orthorhombic Ta₂O₅(010) slab (space group Cmmm), 13.0 Å film; HSE06@PBE; calculated lowest direct band-gap energy E_dir: 3.803 eV [lab value: bulk Ta2O5 (Amm2): band gap 4.0 eV (powder, diffuse reflectance)]
orthorhombic BaBr₂; PBE0@PBE; calculated lowest direct band-gap energy E_dir: 6.213 eV
zincospiroffite (Zn₂Te₃O₈), (001) face, 11.5 Å film; HSE06@PBE; calculated lowest direct band-gap energy E_dir: 4.873 eV
tetragonal scheelite VBiO₄(001) slab (space group I4₁/a), 8.7 Å film; DFT (PBEsol); calculated lowest direct band-gap energy E_dir: 1.932 eV